DFT results

Within DFT-r2SCAN, AgCuSe (Cmcm) is found to have a cell volume per atom of 21 Å3/atom. When AgCuSe (Pmmn) is measured, the volume is 17.57 Å³/atom (diffraction).
Within DFT-r2SCAN, FeF3 (Cmcm) is found to have a cell volume per atom of 14 Å3/atom. Measurements on FeF3 (R-3c) find a volume of 12.98 Å³/atom (diffraction).
Within DFT-r2SCAN, LiMgTaO4 (Imma) is found to have a cell volume per atom of 11 Å3/atom.
Within optB86b-vdW, CsAgBr2 (Cmcm) is found to have a cell volume per atom of 33 Å3/atom. Measurements on it find a volume of 33.86 Å³/atom (diffraction).
KNaSe (Pnma) was studied in DFT-r2SCAN, where its cell volume per atom equals 28 Å3/atom. As measured, it has a volume of 28.00 Å³/atom (diffraction).
eta-Nb3Ni2Si was studied in DFT-r2SCAN, where its cell volume per atom equals 14 Å3/atom.
Within DFT-PBE, Mn2Pt3 (I4/mmm) is found to have a cell volume per atom of 15 Å3/atom.
Within DFT-r2SCAN, NiCu2ZnSb2 (Pmm2) is found to have a cell volume per atom of 16 Å3/atom.
Within DFT-r2SCAN, SrAc2S4 (Cmcm) is found to have a cell volume per atom of 31 Å3/atom.
Within r²SCAN+rVV10, ErIrSb (F-43m) is found to have a cell volume per atom of 23 Å3/atom.
NbSiS2Br6 (P-1) was studied in r²SCAN+D4, where its cell volume per atom equals 31 Å3/atom.
Within DFT-r2SCAN, YbIr4B (P6/mmm) is found to have a cell volume per atom of 15 Å3/atom.